DFT results

| Formula | Symmetry | Method | Remark | Formation enthalpy [eV/atom] | expt. |
|---|---|---|---|---|---|
| MoFe2AuN | P4/mmm | PET-OMat-S (machine-learned potential) | - | -0.07 | - |
| Mo$_{2}$Se$_{3}$Te | Cm, monoclinic | optB88-vdW | doubtful: it includes the strain energy of another functional's geometry | -0.48 | - |
| SrMgZnSi2 | P42/mmc | HSE | doubtful: it includes the strain energy of another functional's geometry | -0.31 | - |
| NaBaCdAs | P4/nmm | PET-OMat-S (machine-learned potential) | - | -0.43 | - |
| BaLiP | P6$_{3}$/mmc, hexagonal | SCAN+rVV10 | - | -1.11 | - |
| KHF$_{2}$ (potassium acid fluoride) | R$\bar{3}$m, rhombohedral | SevenNet-0 (machine-learned potential) | - | -2.29 | KHF2 (I4/mcm): formation enthalpy = -2.404 eV/atom (298.15 K, evaluated thermochemical table) |
| Ti3S2Se2Te2 | P3m1 | rev-vdW-DF2 | - | -1.12 | - |
| CoCuRu$_{2}$ | P4/mmm, tetragonal | GGA-PBEsol | - | 0.26 | - |
| Ga$_{2}$N$_{3}$P$_{3}$Sc$_{4}$ | P3m1, trigonal | GAM | - | -0.51 | - |
| AgAlNiTa | F$\bar{4}$3m, cubic | SevenNet-0 (machine-learned potential) | - | 0.01 | - |
| N$_{5}$RuZr$_{5}$ | C2/m, monoclinic | MS-B86bl | doubtful: it includes the strain energy of another functional's geometry | -1.07 | - |
| C$_{2}$Hf$_{4}$N$_{3}$V | I4mm, tetragonal | r²SCAN | - | -1.51 | - |
| B$_{4}$In$_{2}$PSb$_{5}$ | P3m1, trigonal | GGA-PBEsol | - | 0.34 | - |
| Ta3NbMo4 | P4/mmm | GGA-PBEsol | - | -0.17 | - |
| Ba$_{5}$Mg | Cmmm, orthorhombic | r2SCAN+SOC | - | 0.04 | - |
| AlHf$_{2}$Ni$_{4}$Zn | P$\bar{3}$m1, trigonal | r²SCAN | - | -0.54 | - |